Within DFT-PBEsol, K4Li2AlGaP4 [I222] (remark: doubtful) is found to have an orientationally averaged effective hole mass (harmonic average) of 1.647 mₑ.

HNiS2 [#31] was studied in vdW-DF-cx (remark: doubtful: it includes the strain energy of another functional's geometry), where its formation enthalpy equals -0.36 eV atom⁻¹.

C [Cmcm] was studied in DFT (r2SCAN), where its mean atomic volume equals 6.1 Å³/atom. Measurements on C (Fd-3m) find a volume of 5.67 Å³/atom (313 K, diffraction).

Within AM05, B5AlN4P2 [#146] is found to have a theoretical min. direct gap of 2.495 eV.

Ba4Cu2S5O [#12] was studied in DFT-PBEsol, where its formation enthalpy equals -1.56 eV atom⁻¹.

nickel digermanide [#64] ((010) biaxial strain, ε = -2%) was studied in DFT-PBEsol, where its mean density of states in a window of roughly ±0.4 eV centred on E_F equals 0.359 states/eV per atom and its average in-plane stress (σ_xx + σ_yy)/2 (tensile > 0) equals -4.871 GPa.

Within DFT (r2SCAN), NbPt2Ni [#139] (fixed HfPt2Ni cell) is found to have a total magnetic moment per atom of 0.00 μB per atom.

Co2PtNi [P4/mmm] was studied in DFT (r2SCAN), where its total magnetic moment per atom equals 1.30 μB per atom.